| Compound | Symmetry | System | observed | Theory | Result |
|---|---|---|---|---|---|
| Nb1 O4 Ti1 | #119 | (001) in-plane biaxial strain of +2.4% | - | DFT (PBE) | length of lattice vector a 4.021 Å; cell length c 9.457 Å; mass per unit volume 4.447 g/cc; mean nearest-neighbour distance 2.010 Å; minimum first-shell coordination distance d_min of O 2.004 Å; longest O–X distance (X = first-shell neighbor) 2.043 Å |
| Cd1 Hg1 Te4 Zn2 | #8 | - | - | PET-MAD-S 1.6 (machine-learned potential) | lowest optical phonon frequency at Γ (imaginary shown as negative) 21.73 cm^-1 |
| Hg1 Mn2 Sn1 | #47 | - | - | DFT (PBE) | mean atomic volume 18.0 Å^3/atom |
| Al2 Ga3 In1 N6 | #146 | (0001) in-plane biaxial strain of +1.5% | - | DFT (PBEsol) | harmonic average of the effective mass of holes over crystal directions 0.493 mₑ; strain energy per atom 6.183 meV/atom; average in-plane stress (tensile positive) 5.673 GPa |
| S1 Se1 W1 | - | nanosheet, +2% in-plane biaxial strain | - | DFT (PBEsol) | lowest optical phonon frequency at Γ (imaginary shown as negative) 199.8 cm^-1 |
| Mo1 O6 Ta3 | #146 | uniaxially strained by +1% along [0001] | - | DFT (PBE) | DOS near EF (about ±0.2 eV) 0.532 states/eV per atom |
| tetragonal CsO2 | #139 | - | volume 24.55 Å³/atom (diffraction) | PET-OMAD-S (machine-learned potential) | mean atomic volume 22.1 Å^3/atom |
| Mg1 O6 Sn5 | #99 | (001) in-plane biaxial strain of +0.75% | - | r2SCAN+D3(BJ) | strain perpendicular to the (001) plane -0.722 % |